C12H10Cl2N2O4Pd (P-1): calculated and measured properties

Volume: measured: 11.43 Å³/atom (295 K, diffraction) | calculated: r2SCAN+rVV10 10.58 Å³/atom